r²SCAN+SOC gives a Cd_In center in Yb2InGe2 (ytterbium indium germanide) in #127 (1 in 6) (remark: doubtful: it includes the strain energy of another functional's geometry) a substitution energy E_sub of 0.15 eV.
r²SCAN+D3(BJ)-ATM gives a Se_Te center (site 1 of 2) in Cu2ZnSiSTe3 in #8 (1 in 12) a substitution energy E_sub of -0.37 eV.
DFT (PBEsol) predicts that a Fe_Ni center (next to 8 Ni and 4 Pt) in Pt-Pd-Ni compound PtPdNi2 in #99 (1 in 16) has an electronic density of states near the Fermi level (within about 0.4 eV) of 1.385 states/eV per atom, a spin polarisation in the vicinity of the Fermi level of -40.36 %, a net spin magnetisation per cell of 17.39 μB and a largest atomic spin magnetic moment of 2.966 μB.
r2SCAN meta-GGA predicts that MgB2GeO6 in R-3 has a computed largest energy gap near the Fermi level of 5.394 eV and a computed E_gap (HOMO-LUMO) of 5.394 eV.
r²SCAN+SOC gives the (110) face of ordered Ta0.5Nb0.5W in #123 (6.8 Å film) a work function of 4.81 eV.
HSE06 hybrid DFT predicts that a Rh_In center in CuInTe2 (copper indium telluride) in #122 (1 in 8) has a computed E_gap (HOMO-LUMO) of 0.000 eV.
r2SCAN meta-GGA gives the (0001) face of In2Se (indium selenide) in #194 (22.5 Å film) an electronic density of states near the Fermi level (within about 0.2 eV) of 0.245 states/eV per atom.
vdW-DF predicts that a Li_Mg center (12-fold site) in Mg-La-Zn compound Mg8LaZn4 in #12 (1 in 16) (remark: doubtful: it includes the strain energy of another functional's geometry) has a substitution energy E_sub of -0.14 eV.
sX-LDA predicts that the (11-20) face of SrAuP (strontium gold phosphide) in #194 (8.6 Å film) has an electron affinity of 3.17 eV.
r²SCAN+D3(BJ) gives a neutral O_i center in W4MoO12 (tungsten molybdenum oxide) in #139 (34-atom cell, from the pure elements) (remark: doubtful: it includes the strain energy of another functional's geometry) a ΔE_f of -1.20 eV.
r2SCAN meta-GGA gives a neutral V_Mn center in TiMn2O6 (titanium manganese oxide) in #162 (27-atom cell) (remark: not the ground state) a mean outward relaxation of the nearest neighbours around the defect of 0.131 Å and a max. displacement of host atoms of 0.133 Å.
r2SCAN meta-GGA gives FeB (iron boride) in #62 a magnetization M of 0.90 μ_B/atom. Experiment gives FeB (Pnma) a saturation moment per atom of 0.549 μB (powder, magnetometry).
DFT (PBEsol) predicts that a neutral Al-on-Mg antisite in MgAl2GeN4 in I-42m (40-atom cell) has a computed largest energy gap near the Fermi level of 3.175 eV and a computed E_gap (HOMO-LUMO) of 0.000 eV.
SevenNet-0 (machine-learned potential) predicts that the Ti-Co-Ni compound TiCo7Ni in #44 has a v_t (polycrystal) of 2.734 km s⁻¹ and a Debye characteristic temperature from elastic data of 407.6 K.
r2SCAN meta-GGA gives the (0001) face of V-Ir compound VIr3 in #194 (8.6 Å film) a specific surface energy of 2.81 J/m^2.
r²SCAN+D3(BJ)-ATM+SOC predicts that a neutral V_Se center (next to 1 Ca and 5 La) in CaLa3Se4 (calcium lanthanum selenide) in #65 (32-atom cell) has an electronic density of states near the Fermi level (within about 0.4 eV) of 0.525 states/eV per atom.